Co$_{3}$Pt$_{2}$ [P$\bar{3}$m1, #164], -0.75% biaxial strain in the (0001) plane by PBEsol (remark: doubtful) → magnetic moment 1.1 μB/atom
Sb [Cmmm] by r2SCAN → volume 29 Å³/atom [experimental value: Sb (R-3m): volume 29.99 Å³/atom (78 K, diffraction)]
MgNi$_{2}$Al [P6$_{3}$/mmc, #194] by r2SCAN → density of states within about 0.2 eV of the Fermi level 0.541 states/eV per atom, shear modulus (Hill average) 53.38 GPa, Young's modulus (Hill average) 136.3 GPa, energy relative to the P4/mmm structure 116.3 meV/atom, Poisson's ratio (Hill average) 0.276, longitudinal speed of sound in a polycrystal 5.833 km/s
MgAuSb [P63/mmc] by LDA (VWN) → density of states within about 0.2 eV of the Fermi level 0.275 states/eV per atom